Calculated properties

- cubic Al1 Co2 Fe1 [Fm3̄m, #225], under uniaxial strain of +1.5% in the [111] direction, other dimensions fixed: PBEsol+DMFT largest lasting moment of a d shell in the paramagnet 2.582 μB, largest instantaneous moment of a d shell 2.789 μB
- monoclinic Cu1 V1 [P2₁/m, #11]: DFT (r2SCAN) density of states within about 0.2 eV of the Fermi level 0.868 states/eV per atom, Drude plasma energy (mean over directions) 5.202 eV, resistivity times mean free path, ρλ (mean over directions) 7.603 10⁻¹⁶ Ω m²
- Ti2NbSi2 [P4/mbm]: DFT (r2SCAN) volume 15.3 Å³ per atom
- tetragonal Bi1 In2 Sb1 [P4̄m2, #115]: DFT (r2SCAN) (remark: without LO-TO splitting) highest zone-center phonon 166 cm⁻¹
- tetragonal ordered Mg₀.₅Zn₀.₅S [P4̄m2, #115]: OFR2 formation energy -1.19 eV per atom
- orthorhombic Mo1 Si2 V1 [Pmm2, #25], with the lattice vectors of TiMoSi₂: DFT-PBEsol density of states within about 0.2 eV of the Fermi level 0.764 states/eV per atom, mean Fermi velocity 4.111 10⁵ m/s, Drude plasma energy (mean over directions) 5.394 eV, resistivity times mean free path, ρλ (mean over directions) 8.529 10⁻¹⁶ Ω m²
- monoclinic Cl2 F2 V1 [P2/c, #13], under 6 GPa pressure: DFT (r2SCAN) magnetic moment 0.20 μB per atom
- CdSn2As2 [R-3m], +1.5% shear strain between [11-20] and [1-100]: TM density of states within about 0.2 eV of the Fermi level 0.291 states/eV per atom
- tetragonal Ag1 Pd1 Pt1 Zn1 [I4/mmm, #139]: hybrid DFT (HSE06) density of states within about 0.2 eV of the Fermi level 0.215 states/eV per atom
- orthorhombic ordered Sn₀.₆₂₅Si₀.₃₇₅ [Amm2, #38]: DFT (r2SCAN) lowest optical phonon at the zone centre (negative if imaginary) 37.17 cm⁻¹
- PdAuIn2 [P4/mmm], on the lattice of PdNiIn2: DFT (r2SCAN) density of states within about 0.2 eV of the Fermi level 0.235 states/eV per atom, mean Fermi velocity 11.66 10⁵ m/s, Drude plasma energy (mean over directions) 8.034 eV, Drude plasma energy (in the basal plane) 8.108 eV, Drude plasma energy (along c) 7.882 eV, resistivity times mean free path, ρλ (mean over directions) 10.48 10⁻¹⁶ Ω m²
- trigonal Ca2 O3 Sr1 [P3̄m1, #164], under 6 GPa pressure: hybrid DFT (HSE06) calculated smallest direct gap 5.234 eV
- BeCd4Te5 [I-4], at 2 GPa: DFT-PBEsol calculated band gap 1.22 eV
- rhombohedral Hf3 Sn2 Ta3 [R32, #155]: hybrid DFT (HSE06) volume 20.3 Å³ per atom
- rock-salt ScN [Fm-3m], +3% biaxial strain in the (110) plane: PET-OMat-S (machine-learned potential) volume 12.1 Å³ per atom; vs observed: unstrained ScN (Fm-3m): volume 10.94 Å³/atom (diffraction)
- P4SeS [P-1]: rVV10 formation energy -0.04 eV per atom
- orthorhombic As1 Ca1 Mg1 Sb1 Sr1 [Cmc2₁, #36]: DFT-PBEsol electron effective mass 0.28 electron masses
- trigonal Ag2 I6 Te1 [P3̄1m, #162]: MACE-MPA-0+D3(BJ) (machine-learned potential) volume 34.9 Å³ per atom
- β-TaNO: DFT (r2SCAN) formation energy -2.18 eV per atom
- monoclinic Ag2 Cu2 Rh1 [C2/m, #12]: DFT-PBEsol volume 14.0 Å³ per atom
- Ru3Mo3N4 [P4mm]: DFT-PBEsol density 9.775 g/cm³, mean distance to the nearest neighbour 2.044 Å, lattice constant a 2.917 Å, lattice constant c 12.92 Å, mean distance from the Ru site to its 5 nearest neighbours 2.157 Å
- tetragonal Ba1 In2 O4 [I4₁/amd, #141]: hybrid DFT (HSE06) (remark: doubtful) hole mass (harmonic mean over directions) 2.363 m_e
- rhombohedral Pb4 S4 Se1 Sn1 [R3̄m, #166], (0001) biaxial strain, ε = -2%: PET-MAD-S 1.6 (machine-learned potential) energy relative to the unstrained cell 4.695 meV/atom, mean in-plane stress, positive in tension -1.388 GPa
- trigonal Cs1 F6 Li1 Zn1 [P312, #149], [112̄0]–[11̄00] shear strain: +4.5%: DFT (r2SCAN) (remark: without LO-TO splitting) highest zone-center phonon 502 cm⁻¹